Calculated properties

According to GGA-PBEsol, Hg3Zn3Se5Te in P3m1, no. 156 has a density of 6.871 g/cm³, a mean distance to the nearest neighbour of 2.539 Å, a lattice constant a of 4.203 Å, a lattice constant c of 20.86 Å and a mean distance from the Hg site to its 4 nearest neighbours of 2.636 Å.
According to SevenNet-0 (machine-learned potential), SrMgYTaO6 in F-43m, no. 216 has a volume of 12.6 Å³/atom.
At the r²SCAN level, Zr4NO in I41md shows a lattice constant a of 7.650 Å, a lattice constant c of 6.592 Å, a density of 6.800 g/cm³, a mean distance to the nearest neighbour of 2.241 Å, a shortest distance from N to its first shell of neighbours of 2.238 Å and a longest distance from N to its first shell of neighbours of 2.275 Å.
According to SevenNet-l3i5 (machine-learned potential), ordered Si0.5Ge0.375Sn0.125 in Pmm2, no. 25 (+4.5% biaxial strain in the (010) plane, other dimensions held) has a lowest optical phonon at the zone centre (negative if imaginary) of 77.97 cm⁻¹.
At the r²SCAN-L level, CoNiCu in P3m1, no. 156 (remark: doubtful: it includes the strain energy of another functional's geometry) shows a formation energy of 0.07 eV/atom.
According to r²SCAN+D3(BJ), C5H10N2O5 in C2/c, no. 15 (at 1.5 GPa) has an electron effective mass of 4.92 m_e.
At the GAM level, ScInO3 in P2/m, no. 10 shows a formation energy of -2.03 eV/atom.
According to HSE06, chalcopyrite copper gallium selenide (+1.6% biaxial strain in the (110) plane, other dimensions held) has a calculated band gap of 1.30 eV. In the lab, unstrained CuGaSe2 (chalcopyrite, I-42d) shows a band gap of 1.67 eV (direct).
At the PBEsol+SOC level, Mn3Sn in Fm-3m, no. 225 (remark: not the ground state) shows a magnetic moment of 2.39 μB/atom.
At the GGA-PBEsol level, In8N3As4Sb in P3m1 shows a volume of 23.7 Å³/atom.
At the SCAN+rVV10 level, NiW in Pm-3m (on the lattice of NiMn) shows a magnetic moment of 0.01 μB/atom.
At the MACE-MPA-0+D3(BJ) (machine-learned potential) level, Cd3SbBr3 in Pm, no. 6 shows a volume of 34.6 Å³/atom.
At the r²SCAN+D3(BJ) level, C14H14N4O6 in P-1 (+3% uniaxial strain along [100], other dimensions held) shows an energy relative to the unstrained cell of 0.509 meV/atom and a uniaxial stress, positive in tension of 0.598 GPa.
At the r²SCAN+rVV10 level, C6H7FO3 in P1, no. 1 (at 2 GPa) shows an electron effective mass of 2.06 m_e.
According to r²SCAN, BeZn5S4Te2 in R3, no. 146 has a median energy of the optical transitions of 5.989 eV.
According to HSE06+D3(BJ), C14H10N2 in P21/c has a calculated band gap of 3.40 eV.
According to mBJ, AgNCO in R3m, no. 160 has an electron effective mass of 0.74 m_e.
At the HSE06+D3 level, β-gallium(II) selenide (+1% uniaxial strain along [0001], other dimensions held) shows a calculated smallest direct gap of 2.009 eV, a median energy of the optical transitions of 5.859 eV, an energy relative to the unstrained cell of 0.098 meV/atom and a uniaxial stress, positive in tension of 0.200 GPa. In the lab, unstrained GaSe (P63/mmc) shows a smallest direct gap of 1.97 eV (powder, diffuse reflectance).
At the HSEsol level, Pt4MgGa5 in Cm (+1% uniaxial strain along [001]) shows a density of states within about 0.2 eV of the Fermi level of 0.213 states/eV per atom, an energy relative to the unstrained cell of 0.764 meV/atom and a uniaxial stress, positive in tension of 1.449 GPa.
At the PET-OMat-S (machine-learned potential) level, Ba2CoLiN in P4/mmm, no. 123 (on the lattice of Ba2CoAgN) shows a bulk modulus of 49 GPa.
According to r²SCAN, NbMo3Co3 in P-6m2, no. 187 (-1.5% uniaxial strain along [11-20]) has a density of states within about 0.2 eV of the Fermi level of 0.894 states/eV per atom, an energy relative to the unstrained cell of 3.240 meV/atom and a uniaxial stress, positive in tension of -5.544 GPa.
At the PET-OMat-S (machine-learned potential) level, Lu4ScGa5 in P4/mmm, no. 123 shows a shear modulus (Hill average) of 21.61 GPa, a Young's modulus (Hill average) of 58.36 GPa, an elastic constant C11 of 71.20 GPa, an elastic constant C12 of 62.56 GPa, an elastic constant C13 of 62.29 GPa and an elastic constant C33 of 69.14 GPa.
According to HLE17, Hf3ZrCu4 in P4/mmm (remark: doubtful) has a largest spin moment on one atom of 0.600 μB.
At the vdW-DF-cx level, Cr2NiB2 in Immm, no. 71 (remark: doubtful: it includes the strain energy of another functional's geometry) shows a formation energy of -0.43 eV/atom.